According to r2SCAN, the barium osmium phosphide Ba2OsP2 (space group I4/mmm) (at a pressure of 2 GPa) has a cell length a of 4.548 angstrom, a c of 14.32 angstrom, a crystal density of 5.908 g/cc, an average distance from each atom to its closest neighbor of 2.598 angstrom, a shortest Os nearest-neighbour distance of 2.199 angstrom and a longest Os–X distance (X = first-shell neighbor) of 2.199 angstrom.

According to r2SCAN, the Ta-Rh-Au compound TaRhAu (space group I4mm) has a cell length a of 3.367 angstrom, a c of 8.648 angstrom, a crystal density of 16.29 g/cc, an average distance from each atom to its closest neighbor of 2.710 angstrom, a shortest Ta nearest-neighbour distance of 2.681 angstrom and a longest Ta–X distance (X = first-shell neighbor) of 3.367 angstrom.

According to r2SCAN, the Hf-Bi compound HfBi2 (space group Pnma) has a cell length a of 7.741 angstrom, a b-axis length of 4.162 angstrom, a c of 9.876 angstrom, a crystal density of 12.45 g/cc and an average distance from each atom to its closest neighbor of 3.049 angstrom.

According to HSE06, Ag2HgSiSe3Te (space group Cm) (biaxially strained by +0.75% in the (010) plane) has a cell length a of 8.565 angstrom, a b-axis length of 8.310 angstrom, a c of 7.476 angstrom, a crystal density of 6.097 g/cc, an average distance from each atom to its closest neighbor of 2.469 angstrom and a shortest Se nearest-neighbour distance of 2.287 angstrom.

According to r2SCAN, the lanthanum cobalt bismuth antimonide La4CoBiSb (space group Amm2) (+3% strain applied along the [100] axis) has a cell length a of 4.982 angstrom, a b-axis length of 5.139 angstrom, a c of 16.91 angstrom, a crystal density of 7.252 g/cc, an average distance from each atom to its closest neighbor of 2.926 angstrom and a shortest La nearest-neighbour distance of 2.491 angstrom.

In the lab, SeS (phase not stated) at ambient pressure shows a density of 3.056 g/cm³ (273 K). According to HSE06+D3, SeS (space group P1) (at a pressure of 6 GPa) has a cell length a of 3.879 angstrom, a b-axis length of 3.926 angstrom, a c of 9.362 angstrom, a crystal density of 4.422 g/cc, an average distance from each atom to its closest neighbor of 2.157 angstrom and a shortest Se nearest-neighbour distance of 2.216 angstrom.

At the PBEsol level, LaMnNP (space group P4/nmm) (no spin) shows a cell length a of 3.789 angstrom, a c of 8.022 angstrom, a crystal density of 6.885 g/cc and an average distance from each atom to its closest neighbor of 2.040 angstrom.

At the r2SCAN level, Sc3GeN2 (space group P6_3/mmc) shows a cell length a of 3.227 angstrom, a c of 18.72 angstrom, a crystal density of 4.633 g/cc, an average distance from each atom to its closest neighbor of 2.324 angstrom, a shortest Ge nearest-neighbour distance of 2.869 angstrom and a longest Ge–X distance (X = first-shell neighbor) of 3.227 angstrom.

At the PBEsol level, AgFe2SbTe4 (space group Aem2) (biaxially strained by -1.2% in the (001) plane) shows a cell length a of 8.600 angstrom, a b-axis length of 8.675 angstrom, a c of 12.35 angstrom, a crystal density of 6.139 g/cc, an average distance from each atom to its closest neighbor of 2.571 angstrom and a shortest Fe nearest-neighbour distance of 2.495 angstrom.

At the r2SCAN level, ordered Cs0.5Na0.5CdSb (space group P-3m1) (-3% strain applied along the [1-100] axis) shows a cell length a of 4.782 angstrom, a c of 9.677 angstrom, a crystal density of 5.307 g/cc, an average distance from each atom to its closest neighbor of 3.061 angstrom, a shortest Cd nearest-neighbour distance of 2.821 angstrom and a longest Cd–X distance (X = first-shell neighbor) of 3.498 angstrom.

According to r2SCAN, the Ni-Ag-In-Bi compound Ni2Ag2In5Bi (space group P3m1) (at a pressure of 0.5 GPa) has a cell length a of 4.537 angstrom, a c of 11.80 angstrom, a crystal density of 8.811 g/cc, an average distance from each atom to its closest neighbor of 2.762 angstrom, a shortest In nearest-neighbour distance of 2.634 angstrom and a longest In–X distance (X = first-shell neighbor) of 3.479 angstrom.

At the r2SCAN level, Pb4CdS2Te3 (space group Cm) (at a pressure of 4 GPa) shows a cell length a of 14.21 angstrom, a b-axis length of 4.299 angstrom, a c of 10.53 angstrom, a crystal density of 8.229 g/cc, an average distance from each atom to its closest neighbor of 2.931 angstrom and a shortest Te nearest-neighbour distance of 3.015 angstrom.

At the HSE06 level, RbFeO6I (space group P312) (at a pressure of 5 GPa) (remark: doubtful: two programs disagree under PBEsol) shows a cell length a of 4.950 angstrom.

In experiments on PbGe4O9 (C2), a = 7.328, b = 11.447 Å (diffraction structure determination, on the paper's own axes). In experiments on unstrained PbGe4O9 (otjisumeite), the density is 5.77 g/cm³ (single crystal, calculated from X-ray cell). According to r2SCAN, PbGe4O9 (space group C2) (+2.4% uniaxial strain along [100]) has a cell length a of 7.543 angstrom, a b-axis length of 11.42 angstrom, a c of 4.657 angstrom, a crystal density of 5.889 g/cc, an average distance from each atom to its closest neighbor of 1.811 angstrom and a shortest Ge nearest-neighbour distance of 1.738 angstrom.

At the PBEsol level, W2MoGe2Si4 (space group Fmm2) shows a cell length a of 4.583 angstrom, a b-axis length of 7.948 angstrom, a c of 13.73 angstrom, a crystal density of 9.576 g/cc, an average distance from each atom to its closest neighbor of 2.603 angstrom and a shortest Si nearest-neighbour distance of 2.583 angstrom.

At the r2SCAN level, TaNb10 (space group C2/m) shows a cell length a of 16.82 angstrom, a b-axis length of 3.296 angstrom, a c of 7.398 angstrom, a crystal density of 9.322 g/cc, an average distance from each atom to its closest neighbor of 2.848 angstrom and an angle between the a and c axes of the conventional cell of 105.3 deg.

At the PBEsol level, MnGeF4 (space group C2/c) shows a cell length a of 7.183 angstrom, a b-axis length of 11.05 angstrom, a c of 5.280 angstrom, a crystal density of 4.243 g/cc, an average distance from each atom to its closest neighbor of 2.105 angstrom and an angle between the a and c axes of the conventional cell of 130.5 deg.

According to HSE06, Ga5NPAs3 (space group P1) (Cm site ordering, fraction of unlike pairs = 37%) has a cell length a of 3.829 angstrom, a b-axis length of 6.596 angstrom, a c of 8.488 angstrom, a crystal density of 5.243 g/cc and an average distance from each atom to its closest neighbor of 2.243 angstrom.

At the r2SCAN level, In5SnSb2AsTe (space group P1) shows a cell length a of 6.503 angstrom, a b-axis length of 7.952 angstrom, a c of 7.953 angstrom, a crystal density of 5.510 g/cc and an average distance from each atom to its closest neighbor of 2.750 angstrom.

At the PBEsol level, the Co-Pt-Au-Cu compound Co2Pt4AuCu (space group P4mm) (biaxially strained by +1.5% in the (110) plane) shows a cell length a of 2.713 angstrom, a c of 15.19 angstrom, a crystal density of 17.23 g/cc, an average distance from each atom to its closest neighbor of 2.605 angstrom, a shortest Au nearest-neighbour distance of 2.713 angstrom and a longest Au–X distance (X = first-shell neighbor) of 2.940 angstrom.

As measured, BaNb2O6 (orthorhombic) has a density of 5.44 g/cm³ (298 K). According to r2SCAN, the barium niobium oxide BaNb2O6 (space group Pmma) has a cell length a of 10.50 angstrom, a b-axis length of 3.923 angstrom, a c of 6.162 angstrom, a crystal density of 5.483 g/cc and an average distance from each atom to its closest neighbor of 2.053 angstrom.

According to r2SCAN+rVV10, C12H14MnN4O14 (space group P-1) (at a pressure of 0.5 GPa) has a cell length a of 7.145 angstrom, a b-axis length of 7.683 angstrom, a c of 8.295 angstrom, a crystal density of 2.028 g/cc, an average distance from each atom to its closest neighbor of 1.163 angstrom and a shortest Mn nearest-neighbour distance of 2.020 angstrom.

Experimentally, unstrained EuHCl (PbFCl type, P4/nmm) has a = 4.074, c = 6.896 Å. According to PBEsol, EuHCl (space group P4/nmm) (+0.5% strain applied along the [110] axis) has a cell length a of 3.922 angstrom, a c of 6.775 angstrom, a crystal density of 6.003 g/cc, an average distance from each atom to its closest neighbor of 2.575 angstrom, a shortest Eu nearest-neighbour distance of 2.391 angstrom and a longest Eu–X distance (X = first-shell neighbor) of 2.391 angstrom.

According to r2SCAN, the Mn-Au compound Mn2Au3 (space group I4/mmm) has a cell length a of 3.358 angstrom, a c of 14.81 angstrom, a crystal density of 13.94 g/cc and an average distance from each atom to its closest neighbor of 2.754 angstrom.